Crystal  Symmetry  System  Functional  Remark  Result  lab value
CuInP2Se6  P-31c  -  HSE06+D3  -  computed E<sub>g</sub>^dir 1.39 eV; ρ 5.36 g cm⁻³; decomposition energy ΔE<sub>d</sub> (compound minus competing phases) -5 meV atom⁻¹  -
Os<sub>2</sub>TaAl  #225  temperature: 300  r²SCAN  -  fractional four-phonon contribution to the inverse lifetime of heat-carrying phonons at room temperature from Boltzmann transport theory at the r2SCAN level 5.1 %; MFP below which phonons contribute 50% of κ<sub>lat</sub> at room temperature (r²SCAN, BTE) 117.3 nm  -
spinel MnRh<sub>2</sub>O<sub>4</sub>  -  -  r²SCAN  -  average volume per atom 11 A^3/atom  -
HgNiMn<sub>2</sub>O<sub>6</sub>  #12  -  r²SCAN+U  the magnetic order is undecided  magnetic moment per atom 0.4 Bohr magnetons per atom  -
ordered LiSr<sub>0.5</sub>Ca<sub>0.5</sub>CuSiS<sub>4</sub>  #1  -  r²SCAN  -  high-frequency relative permittivity 5.05; min. optical phonon freq. (Γ point) 55 cm-1; highest phonon frequency at Γ with the non-analytical term correction 576 cm-1  -
Nd<sub>2</sub>SiO<sub>5</sub> (neodymium monosilicate)  #14  temperature: 300  Boltzmann equation in the hybrid HSE06  -  HSE06 lattice thermal conductivity κ<sub>lat</sub> at room temperature, averaged over x, y and z 3.39 W m-1 K-1; phonon thermal conductivity κ<sub>ph</sub> in the direction where it is lowest, from the Boltzmann equation with HSE06 at room temperature 2.82 W m-1 K-1; lattice thermal conductivity anisotropy ratio κ<sub>max</sub>/κ<sub>min</sub> at room temperature (BTE, HSE06) 1.42; mean relative phonon linewidth at room temperature (HSE06) 2.5 %; coherence fraction κ<sub>C</sub>/κ<sub>L</sub> at room temperature (HSE06, BTE) 14.36 %  thermal conductivity = 2.26 W/(m K) (polycrystal, 295 K, hot disk)
Re<sub>2</sub>Mn<sub>3</sub>Si  #194  -  Meep, on r²SCAN  -  dense-line contrast of the mask 93.0 %; best focus (BF) difference between two pitches on the photomask 9.3 nm  -
Mn<sub>2</sub>In<sub>2</sub>O<sub>7</sub>  #227  temperature: 300, grain: 50  Boltzmann equation in PET-OMat, on a structure that the potential relaxed and DFT didn't  -  average κ<sub>L</sub> at room temperature (MLIP, BTE) 3.18 W m-1 K-1; maximum directional lattice thermal conductivity κ<sub>lat</sub> at room temperature (BTE with MLIP force constants) 3.18 W m-1 K-1; lowest directional lattice thermal conductivity at room temperature from the Boltzmann transport equation with a machine-learning interatomic potential 3.18 W m-1 K-1; MLIP-based Boltzmann-transport lattice thermal conductivity anisotropy (highest/lowest direction) at room temperature 1.00; average lattice thermal conductivity without isotope scattering at room temperature from the Boltzmann transport equation with a machine-learned interatomic potential 3.18 W m-1 K-1; avg. phonon linewidth/frequency (300 K, BTE, ML potential) 4.21 %  -
Sn<sub>3</sub>P<sub>4</sub>(100)  #215  -  r²SCAN  -  E<sub>vac</sub> − E<sub>VBM</sub> 5.2 eV  -
cubic perovskite strontium germanate  -  -  HSE  -  computed E<sub>g</sub>^dir 2.80 eV; bandgap calculated with spin–orbit coupling (SOC) 2.07 eV; ρ 6.32 g cm⁻³; decomposition energy ΔE<sub>d</sub> (compound minus competing phases) 123 meV atom⁻¹  smallest direct gap = 3.5 eV (cubic perovskite), band gap = 2.7 eV (cubic perovskite); SrGeO3 (triclinic, P-1): density = 4.47 g/cm³ (direct density measurement)
Li<sub>2</sub>Cu<sub>5</sub>S<sub>5</sub>  #194  -  r²SCAN  -  average volume per atom 16 A^3/atom  -
RhZn<sub>2</sub>Al  #225  -  r²SCAN  -  magnetic moment per atom 0.0 Bohr magnetons per atom  -